First-principles data

Ag3PTe4 (space group Pmn21) by GGA-PBEsol -> formation energy 0.07 eV per atom
monoclinic Ir₈Si₃Ge (space group Pm, #6) by r²SCAN -> formation energy -0.38 eV per atom
hexagonal Bi₃Se₃O (space group P6₃/m, #176) by r²SCAN+rVV10 -> formation energy -0.53 eV per atom
D024 ZrPd3 (space group P63/mmc) by OFR2 (remark: doubtful: it includes the strain energy of another functional's geometry) -> formation energy -0.83 eV per atom [observed: formation enthalpy -337.6 kJ/mol (powder, direct synthesis calorimetry)]
rhombohedral Pd₂Ni₅ (space group R3̄m, #166) by DFT-LDA (remark: doubtful: it includes the strain energy of another functional's geometry) -> formation energy 0.10 eV per atom
V4Ni2Pd (space group Cmmm) by HSE -> formation energy -0.07 eV per atom
monoclinic Pt₂Ni₃Si₂ (space group C2/m, #12) by AM05 (remark: doubtful: it includes the strain energy of another functional's geometry) -> formation energy -0.61 eV per atom
hexagonal Cu₆AuSn (space group P6̄m2, #187) by PET-MAD-S 1.6 (machine-learned potential) -> formation energy 0.02 eV per atom
monoclinic Ge₂PtS₂Te₂ (space group C2/m, #12), two-dimensional crystal, 1-layer slab by r²SCAN+D3(BJ) -> formation energy -0.25 eV per atom
cubic PdCu₂Al (space group F4̄3m, #216) by r²SCAN -> formation energy -0.40 eV per atom
CaGe2O5 (space group P-1) by GGA-PBEsol -> formation energy -2.21 eV per atom
trigonal Ti₆Si₂CF₆ (space group P3̄1m, #162) by r²SCAN+D3(BJ) -> formation energy -2.00 eV per atom
Zr3Ti3CoSe2 (space group P-62m) by r²SCAN -> formation energy -0.80 eV per atom
tetragonal YCoAl₅ (space group P4/mmm, #123) by HSE -> formation energy -0.44 eV per atom
triclinic SrCuO₄ (space group P1̄, #2) by MACE-MPA-0 (machine-learned potential) (remark: doubtful: it relaxed to a cell whose proportions differ from the given one's by over 8%) -> formation energy -1.31 eV per atom
Hf4TiZn5 (space group P4/mmm) by r²SCAN -> formation energy -0.23 eV per atom
tetragonal NbNi₂Al₃ (space group P4/mmm, #123) by WC -> formation energy -0.56 eV per atom
monoclinic InGa₃AlSb₅ (space group Cm, #8) by HSE -> formation energy -0.24 eV per atom
trigonal SiBiTe₃ (space group P3̄1m, #162) by BEEF-vdW -> formation energy -0.19 eV per atom
trigonal NaLiReI₆ (space group P312, #149) by rVV10 (remark: not the ground state) -> formation energy -0.85 eV per atom
orthorhombic Ba₄Mg₄AsP₃O₂ (space group Amm2, #38) by DFT-LDA (remark: doubtful: it includes the strain energy of another functional's geometry) -> formation energy -1.65 eV per atom
tetragonal CaNiGe (space group P4/nmm, #129) by r²SCAN -> formation energy -0.56 eV per atom
Sn2Te3 (space group R-3m) by HSE (remark: doubtful: it includes the strain energy of another functional's geometry) -> formation energy -0.20 eV per atom
monoclinic Hf₄VS₈Se₂ (space group Cm, #8), two-dimensional crystal, 1-layer slab by r²SCAN+D3(BJ) -> formation energy -1.55 eV per atom